Calculated properties

As measured, CF4 (C2/c) at ambient pressure has a volume of 13.32 Å³/atom (diffraction). CF₄ (carbon tetrafluoride) [Cmc2₁, No. 36] (at a pressure of 2 GPa) was studied in rev-vdW-DF2, where its mean atomic volume equals 11.2 Å3/atom.
BSe [Fmm2] was studied in r2SCAN+rVV10, where its mean atomic volume equals 16.5 Å3/atom.
In experiments on C7H7NO3S (P-1) at ambient pressure, the volume is 10.10 Å³/atom (120 K, diffraction). Within rVV10, C₇H₇NO₃S [P-1, No. 2] (at a pressure of 6 GPa) is found to have a mean atomic volume of 8.1 Å3/atom.
In the lab, BaCu2O2 (I41/amd) shows a volume of 16.48 Å³/atom (diffraction). Within r2SCAN, BaCu₂O₂ [I4₁/amd, No. 141] is found to have a mean atomic volume of 16.5 Å3/atom.
Within WC, Cs3H2F [Cmcm] is found to have a mean atomic volume of 28.7 Å3/atom.
CdHg3MgSe5 [Imm2] was studied in PET-OMAD-S (machine-learned potential), where its mean atomic volume equals 28.1 Å3/atom.
When unstrained Au3Cd (P4/mmm) is measured, the volume is 17.46 Å³/atom (diffraction). Au₃Cd [I4/mmm, No. 139] ([110] axis strained uniaxially by -2%) was studied in PET-OMat-S (machine-learned potential), where its mean atomic volume equals 18.5 Å3/atom.
Measurements on unstrained Bi2S3 (Pnma) find a volume of 25.35 Å³/atom (diffraction). bismuthinite (Bi2S3) [Pnma] (-1.5% biaxial strain in the (100) plane) was studied in r2SCAN+D3(BJ), where its mean atomic volume equals 24.6 Å3/atom.
Ca₆Mg₂CN [P4/mmm, No. 123] was studied in CHGNet 0.3.0 (machine-learned potential), where its mean atomic volume equals 25.8 Å3/atom.
In experiments on Ru (P63/mmc), the volume is 13.57 Å³/atom (diffraction). Within PBEsol, Ru (ruthenium) is found to have a mean atomic volume of 13.3 Å3/atom.
Within rev-vdW-DF2, CrGe2F6 [P-1] is found to have a mean atomic volume of 16.1 Å3/atom.
Mg3CdF8 [Cmmm] (+3% biaxial strain in the (100) plane) was studied in PET-OMat-S (machine-learned potential), where its mean atomic volume equals 13.1 Å3/atom.